DFT results

| compound | symmetry | case | method | remark | result | measured |
|---|---|---|---|---|---|---|
| monoclinic SrAc2HfO6 | P21/c, No. 14 | - | DFT (r2SCAN) | - | ΔHf -3.6 eV/atom | - |
| YCu6O8Cl | Fm-3m | - | DFT (r2SCAN) | - | Li insertion capacity 83 mAh/g; average Li insertion potential 2.32 V | - |
| orthorhombic ScMgTl | Cmmm, No. 65 | - | DFT (r2SCAN) | - | net magnetization 0.0 μ_B/atom | - |
| monoclinic LuSbO4 | P21/c, No. 14 | - | DFT (r2SCAN) | - | net magnetization 0.0 μ_B/atom | - |
| triclinic (C2H3N3)2(I2) | P-1, No. 2 | - | r2SCAN+D4 | - | theoretical band gap Eg 2.5 eV | - |
| monoclinic OsSbTe | P21/c, No. 14 | start: r²SCAN | GW (G₀W₀@r2SCAN) | - | theoretical band gap Eg 1.3 eV | - |
| orthorhombic vanadium(III) orthophosphate | Cmcm, No. 63 | - | hybrid DFT (HSE06) | - | theoretical band gap Eg 3.2 eV | - |
| calcium titanate-type magnesium aluminium oxide | - | - | AFQMC on cohesion (with the RPA's size correction) | - | AFQMC cohesive energy 6.03 eV/atom; relative correlation contribution to the cohesive energy 30 % | MgAl2O4 (Fd-3m): cohesive energy 6.101 eV per atom |
| rhombohedral RaBaPbTeO6 | R3, No. 146 | - | hybrid DFT (HSE06) | - | ΔHf -1.8 eV/atom | - |
| half-Heusler ZrIrSb | - | - | r2SCAN+rVV10 | - | crystallographic density Dx 10.71 g/cm³; energy above the convex hull of competing phases -327 meV atom⁻¹; cohesion energy 6.55 eV/atom | - |
| Gd3WO6Cl3 | P63/m | - | DFT (r2SCAN) | - | theoretical band gap Eg 3.2 eV | optical gap 3.65 eV (powder, diffuse reflectance) |
| orthorhombic K2AgBi | Cmcm, No. 63 | - | HSEsol | - | theoretical minimum direct energy gap 1.57 eV; crystallographic density Dx 4.69 g/cm³; energy above the convex hull of competing phases -23 meV atom⁻¹ | - |
| cubic Cs2KGaF6 | Fm-3m, No. 225 | - | r2SCAN+rVV10 | - | ΔHf -3.1 eV/atom | - |
| rhombohedral MgAl2Se4 | R-3m, No. 166 | - | an optimally tuned hybrid with spin-orbit coupling | - | theoretical band gap Eg 2.7 eV | - |
| cubic CsInF3 | Fm-3m, No. 225 | - | DFT (r2SCAN) | - | electronic contribution to the dielectric constant from r2SCAN 2.77 | - |
| Ce2Co5P3 | P4mm | - | DFT (r2SCAN) | - | maximum atomic magnetic moment μ_max 1.61 Bohr magnetons; magnetization 0.07 T; absolute DOS spin polarization at EF 65 % | - |
| tetragonal NiW2O6 | P42/mnm, No. 136 | - | DFT (r2SCAN) | - | shear modulus of elasticity 119 GPa; Young's modulus E 305 GPa | - |
| orthorhombic KCl3 (potassium trichloride) | Pccm, No. 49 | - | DFT (r2SCAN) | - | ΔHf -1.2 eV/atom | - |
| tetragonal KF3 | I41/amd, No. 141 | - | DFT (r2SCAN) | - | theoretical band gap Eg 2.6 eV | - |
| orthorhombic HfTi3As2 | Pmn21, No. 31 | - | DFT (r2SCAN) | the magnetic order is undecided | net magnetization 0.0 μ_B/atom | - |
| rocksalt cobaltous oxide | - | - | r2SCAN+U | - | magnetization 0.00 T; energy of the lowest non-ferromagnetic order relative to the ferromagnetic state -69.2 meV per magnetic atom | - |
| orthorhombic Mg2Si (dimagnesium silicide) | Cmcm, No. 63 | - | DFT (PBE) | - | net magnetization 0.0 μ_B/atom | - |
| orthorhombic NaEuPO4 | Ama2, No. 40 | - | r2SCAN+U, with Eu²⁺ and U = 5 eV | - | bottom of the unoccupied 4f states (r2SCAN+U) 12.6 eV; energy position of the topmost occupied 4f state from r²SCAN+U 2.2 eV | - |
| LiSiB | Pnma | - | hybrid DFT (HSE06) | - | cell volume per atom 11 A^3/atom | - |
| Li3AsSe4 | I-42m | - | hybrid DFT (HSE06) | - | cell volume per atom 24 A^3/atom | - |
| VFeBC | Cmcm | - | DFT (r2SCAN) | - | maximum atomic magnetic moment μ_max 1.46 Bohr magnetons; magnetization 0.51 T; absolute DOS spin polarization at EF 11 %; energy of the lowest non-ferromagnetic order relative to the ferromagnetic state 4.4 meV per magnetic atom | - |
| rhombohedral Li8Pd9Pb3 | R-3m, No. 166 | - | DFT (r2SCAN) | - | cell volume per atom 16 A^3/atom | - |
| K4MgTe3O12 | R-3m | - | DFT (r2SCAN) | - | cell volume per atom 14 A^3/atom | - |
| monoclinic Ti2ClF5 | C2/m, No. 12 | - | hybrid DFT (HSE06) | - | theoretical band gap Eg 2.9 eV | - |
| rhombohedral RbBiSe2 | R-3m, No. 166 | - | r2SCAN+rVV10 | - | ΔHf -0.9 eV/atom | - |
| monoclinic Sr3OsO6 | P21/c, No. 14 | - | a test of r2SCAN's magnetic order (no splitting calculated) | - | average altermagnetic spin splitting (HSE06) 0.000 eV | - |
| hexagonal Li4BeN2 | P63/mmc, No. 194 | - | DFT (r2SCAN) | - | cell volume per atom 9 A^3/atom | - |